Calculated properties

Na7Cu3HgP4 [P1]; r2SCAN; decomposition energy ΔEd (compound minus competing phases) 34 meV/atom
Bi₂O₃ (bismuth oxide) [P2₁2₁2]; r²SCANh; mean atomic volume 18.0 Å³/atom [lab value: Bi2O3 (P-421c): volume 16.91 Å³/atom (diffraction)]
Ba₂AlTaO₆ (barium aluminum tantalum oxide) [Fm3̄m], (211) face; r2SCAN; surface energy γ 1.27 J/m2
Ta₁₁SeS₄ [C2/m], ISPIN = 1; r²SCAN+rVV10; theoretical bandgap 0.00 eV
Mo₃OS₃ [R3̄]; r2SCAN; magnetic moment per atom 0.00 μB/atom
chalcopyrite CuGaS2 [I-42d], (110) surface; r2SCAN; E_vac − E_VBM 5.49 eV
ThZnAsN [P4/nmm]; r²SCAN+rVV10; elastic shear modulus 50 GPa; Young's modulus (Y) 125 GPa
(001)-oriented AgPt₂SeS₂ surface [C2/m]; r²SCAN+rVV10; E_vac − E_VBM 5.17 eV
KNi₉Ge₄ (potassium nickel germanide) [I4/mcm], (101) face; RPBE; Ead of H using RPBE -0.55 eV
Ca₂Ru₂O₇ (calcium ruthenium oxide) [Fd3̄m]; r2SCAN; elastic shear modulus 95 GPa; Young's modulus (Y) 240 GPa
LiFeO2 [Pnma]; r²SCAN+U; elastic shear modulus 90 GPa; Young's modulus (Y) 225 GPa
(100)-oriented Ti₂FeCo₃GaGe surface [P4/nmm]; r2SCAN; E_vac − EF 4.46 eV